Calculated properties

[HSE06+D3] P2Te3 (space group P21/c): calculated direct gap Eg^dir = 1.27 eV, calculated fundamental gap including spin–orbit effects = 1.09 eV, calculated density = 5.60 g/cm3, energy relative to the most stable decomposition products = 135 meV per atom
[GGA-PBEsol] LuRh2Pb (space group Fm-3m), (110) surface: surface energy γ = 1.09 J/m^2
[r2SCAN+U] TiFe15CdGe7O32 (space group Cm, No. 8): calculated energy band gap = 0.97 eV
[r²SCAN] Mg5Mo6O15 (space group I-4m2): calculated density = 5.55 g/cm3, energy relative to the most stable decomposition products = 96 meV per atom, cohesion energy = 5.58 eV atom⁻¹
[r²SCAN] HfScMgN3 (space group C2/m, No. 12): volume per atom = 11.3 Å³/atom
[HSEsol] SnCd7Ag16Si8Se24S8 (space group Cm, No. 8): volume per atom = 24.1 Å³/atom
[r²SCAN] VO (space group Pmmn, No. 59): E_form = -2.23 eV atom⁻¹; vs experimental value: VO (Fm-3m): formation enthalpy -100 kcal/mol (298 K)
[r2SCAN+rVV10] Ge9Se6S2 (space group R-3m), no spin: volume per atom = 24.1 Å³/atom
[r2SCAN+rVV10] Cd2RaAs2 (space group Pnma, No. 62): E_form = -0.74 eV atom⁻¹
[r²SCAN] Chevrel-phase Mo3Se4: volume per atom = 22.2 Å³/atom; vs experimental value: volume 21.06 Å³/atom (diffraction)
[r2SCAN+rVV10] PdSiS (space group Pca21, No. 29): E_form = -0.58 eV atom⁻¹
[r2SCAN+rVV10] Sc2CdTe4 (space group Fd-3m, No. 227): total magnetic moment per atom = 0.00 μB/atom